Simulation summary

* F$_{4}$La$_{2}$Se$_{2}$Sr (I4/mmm): PBEsol (remark: doubtful) static dielectric constant 14.8
* NiMgGa (Amm2): PET-OMat-S (machine-learned potential) enthalpy of formation -0.25 eV per atom
* CdPb$_{4}$STe$_{4}$ (R$\bar{3}$m), +1.6% equibiaxial strain in (0001), other strain components zero: PET-OMAD-S (machine-learned potential) lowest zone-center optical phonon frequency (negative if imaginary) 26.93 cm⁻¹
* CaClI (C2/m), +3% [001] uniaxial strain, lateral dimensions fixed: rVV10 (remark: without LO-TO splitting) highest Γ-point phonon frequency 229 cm⁻¹
* C49 TiSi2 (Cmcm): rev-vdW-DF2 enthalpy of formation -0.53 eV per atom; vs experiment: TiSi2 (Fddd): formation enthalpy = -170 kJ/mol (give or take 0.029, by high-temperature calorimetry)
* HRbS (I4mm): LDA theoretical lowest direct bandgap 2.577 eV
* CdSe (Fm-3m): WC near-Fermi-level density of states (DOS, window half-width ≈ 0.2 eV) 0.330 states/eV per atom, ⟨v$_{F}$⟩ 4.084 10⁵ m/s
* MgO$_{3}$Zn$_{2}$ (P3m1), +4.5% equibiaxial strain in (0001), other strain components zero: PBEsol strain energy E$_{s}$ 40.98 meV atom⁻¹, average of the two in-plane principal stresses (tension taken as positive) 12.11 GPa
* GeRuSi$_{2}$Y (Fmm2): r2SCAN+SOC near-Fermi-level density of states (DOS, window half-width ≈ 0.4 eV) 0.342 states/eV per atom
* RhRuZr$_{2}$ (Fm$\bar{3}$m): LDA C44 57.49 GPa, ν (Hill average) 0.399, longitudinal acoustic velocity (polycrystalline average) 5.164 km s⁻¹, v$_{t}$ (polycrystal) 2.118 km s⁻¹, θ$_{D}$ from the mean sound velocity 279.5 K
* MoWV4 (F-43m): r2SCAN (remark: without LO-TO splitting) highest Γ-point phonon frequency 452 cm⁻¹
* Cu$_{3}$Ti (Fm$\bar{3}$m): PET-OMat-S (machine-learned potential) lowest zone-center optical phonon frequency (negative if imaginary) 149.6 cm⁻¹
* NOTa$_{4}$ (I$\bar{4}$m2): PBEsol theoretical band-gap energy 0.00 eV
* Hf$_{6}$N$_{2}$O (P$\bar{3}$1m): HSE06 (remark: without LO-TO splitting) highest Γ-point phonon frequency 526 cm⁻¹
* pirquitasite (Ag$_{2}$S$_{4}$SnZn) (I$\bar{4}$), at a pressure of 8 GPa: LDA mean atomic volume 19.7 Å3/atom
* In2Al2P3As (P3m1): PET-OMat-S (machine-learned potential) mean atomic volume 24.2 Å3/atom